First-principles data

HfZr3N4 (space group C2/m), uniaxially strained by +0.8% along [010] by r²SCAN -> calculated energy gap 0.00 eV
GeSe (space group P63/mmc) by rev-vdW-DF2 -> ΘD (elastic) 274.4 K
Pd4SiGe3 (space group Pm) by PET-OMat-S (machine-learned potential) -> bulk modulus 127 GPa
CoVO4 (space group Cmmm) by PBEsol -> formation energy -1.82 eV/atom
SnSi3S8 (space group C2), +5.4% shear strain between [010] and [001] by PBE -> me* 0.62 m0
GeBi2Se2Te2, isolated sheet, uniaxially strained in-plane by +2%, normal to a shortest lattice vector, remaining dimensions unchanged by optB88-vdW (remark: doubtful) -> work function Φ 4.72 eV
TiFe3Co2 (space group Cmmm), -2% (010) biaxial strain by PBE (remark: doubtful) -> distance from cobalt to the furthest atom in its first coordination sphere 2.892 angstrom, strain perpendicular to the (010) plane 1.564 %
Co2PdSi6 (space group P-3m1) by r²SCAN -> average volume per atom 13.5 Å³/atom
WMoS4, isolated sheet by PBE -> average two-dimensional elastic modulus E2D 130.8 N/m
CuBiTe2 (space group R3m) by PET-OMat-S (machine-learned potential) -> elastic stiffness c11 40.42 GPa, elastic stiffness c12 29.77 GPa, elastic stiffness c13 29.11 GPa, elastic stiffness c33 61.42 GPa, elastic stiffness c44 -8.10 GPa
La2LuAlO6 (space group R3) by MACE-MPA-0 (machine-learned potential) -> average volume per atom 14.0 Å³/atom
BaMgOS (space group Cmcm) by r²SCAN -> lowest q = 0 optical phonon frequency ν_opt (minus sign if imaginary) 61.70 1/cm, mean high-frequency relative permittivity 4.099, static refractive index n(0) averaged over directions 2.025
InSc3O6 (space group R3), -1% (0001) biaxial strain by PBEsol -> average volume per atom 11.8 Å³/atom
α-Ti by r²SCAN -> DOS near EF (about ±0.2 eV) 0.908 states/eV per atom, average band velocity magnitude at EF 3.146 10⁵ m/s, Hill-averaged shear modulus GH 56.11 GPa, polycrystalline Young's modulus (Hill) 145.6 GPa, elastic stiffness c11 197.9 GPa, elastic stiffness c12 82.94 GPa [observed: shear modulus 43.8 GPa (293 K, isotropic aggregate), Young's modulus 120 GPa (polycrystal, 99.4 wt.% purity), C11 162.4 GPa (hcp, single crystal, 298 K), C12 92 GPa (hcp, single crystal, 298 K)]
AgCuZrS3 (space group Cmcm) by PBE -> average volume per atom 18.8 Å³/atom
HfSn3Se8 (space group I-42m), biaxially strained by +1.5% in the (001) plane, cell otherwise fixed by PBEsol -> average nearest-neighbor distance ⟨dNN⟩ 2.667 angstrom, distance from selenium to the closest atom in its first coordination shell 2.620 angstrom, distance from selenium to the furthest atom in its first coordination sphere 3.140 angstrom
CsCl-type TiFe by PET-OMat-S (machine-learned potential) -> bulk modulus 183 GPa
LiNaO (space group P4/nmm) by PBEsol -> me* 0.49 m0
Na2MnVO4 (space group C2/m) by PBE+U -> average volume per atom 11.3 Å³/atom
Mg4HfN4 (space group P-43m) by PBE -> bulk modulus 131 GPa
GaAlN2 (space group P3m1), uniaxially strained by -1.5% along [11-20] by LDA -> average volume per atom 10.6 Å³/atom
FePtNi6 (space group Pmm2), +1% (010) biaxial strain by EAM (force field) -> average volume per atom 11.3 Å³/atom
Ta2O5 (space group Cmmm) by MACE-MPA-0 (machine-learned potential) -> average volume per atom 14.2 Å³/atom [observed: Ta2O5 (Pmmm): volume 12.73 Å³/atom (diffraction)]
Pd2Ni5 (space group R-3m), spin polarisation off by r²SCAN (remark: doubtful: it includes the strain energy of another functional's geometry) -> ΔE relative to the ferromagnetic (FM) start 153.9 meV per Ni atom
Ir2Ag3Cu11 (space group P3m1) by PET-OMat-S (machine-learned potential) -> average volume per atom 13.4 Å³/atom
In5P4As (space group R3m), sheared by +6.75% between the [0001] and [1-100] axes by HSE06 -> calculated energy gap 0.93 eV
YHF (space group F-43m), at 12 GPa by AM05 -> DOS near EF (about ±0.2 eV) 0.380 states/eV per atom, average band velocity magnitude at EF 4.643 10⁵ m/s
Y2Sc3InN6 (space group C2/m) by PET-OMAD-S+D3(BJ) (machine-learned potential) -> lowest q = 0 optical phonon frequency ν_opt (minus sign if imaginary) 126.4 1/cm
Zr3Ti2O10 (space group I4/mmm) by PBE -> formation energy -3.10 eV/atom
Ta2CSi (space group R-3m) by revTPSS -> DOS near EF (about ±0.2 eV) 0.649 states/eV per atom, average band velocity magnitude at EF 5.240 10⁵ m/s
Gd2Au2GaP (space group P-6m2), pressure: 8 GPa by vdW-DF-cx+U -> N(EF) 0.550 states/eV per atom, spin polarisation in the vicinity of the Fermi level 27.47 %, maximum site-projected spin moment 6.937 μB
Cs2Nb2I3Br3 (space group Amm2) by HSE06@PBE -> calculated energy gap 1.44 eV